compound, space group, functional, volume [Å³ per atom], measured
KBiCd2F8 (potassium bismuth cadmium fluoride), "Pmmm, No. 47", r²SCAN, 14.6, -
SrAg4As2 (strontium silver arsenide), "P42/mnm, No. 136", r²SCAN, 20.6, -
intermetallic Nb2VFe, "P4/mmm, No. 123", r²SCAN, 15.1, -
Ag2Au8Sb (silver gold antimonide), "P4/mmm, No. 123", r²SCAN, 18.9, -
LiCaMoF6, P42nm, r2SCAN+U, 13.4, -
MnW2Se2S4, "Pc, No. 7", r2SCAN+rVV10, 18.8, -
ZrMn6GaGe5 (zirconium manganese gallium germanide), "P-6m2, No. 187", r²SCAN, 14.2, -
K2Th(AsO4)2, "P21/c, No. 14", r²SCAN, 15.2, "volume 15.03 Å³/atom (293 K, diffraction)"
intermetallic Y9Mg4Ir, "P63/mmc, No. 194", r²SCAN, 28.8, -
TlNbO3 (thallium niobium oxide), "R-3, No. 148", r2SCAN+rVV10, 16.6, -
SnSi2As4, P-42m, r²SCAN, 23.9, -
SrPb5Te6 (strontium lead telluride), "C2/m, No. 12", r2SCAN+rVV10, 34.8, -
YZrAs, P4/nmm, r²SCAN, 22.4, -
intermetallic La5FeAg2, "Pbam, No. 55", r²SCAN, 29.4, -
Sr2Pd4Bi3As (strontium palladium bismuth arsenide), "P-4m2, No. 115", r²SCAN, 24.3, -
Pr2Nd3PuN6 (praseodymium neodymium plutonium nitride), "C2/m, No. 12", r²SCAN, 16.9, -
intermetallic Pt6ZnGa, "P4/mmm, No. 123", r²SCAN, 14.8, -
Ca3Pd2Sb3 (calcium palladium antimonide), "Cmcm, No. 63", r²SCAN, 24.5, -
SrMg2WN4 (strontium magnesium tungsten nitride), "Pmn21, No. 31", r²SCAN, 14.7, -
RbY2AgTe4, Cmcm, r2SCAN+rVV10, 32.9, -
La2SF4, "P42/mnm, No. 136", r²SCAN, 16.0, -
Zr6PtGe2, P-62m, r²SCAN, 20.4, -
intermetallic Nb5Mo4, "I4/mmm, No. 139", r²SCAN, 16.8, -
intermetallic ScHf2Pt9, "P4/mmm, No. 123", r²SCAN, 16.0, -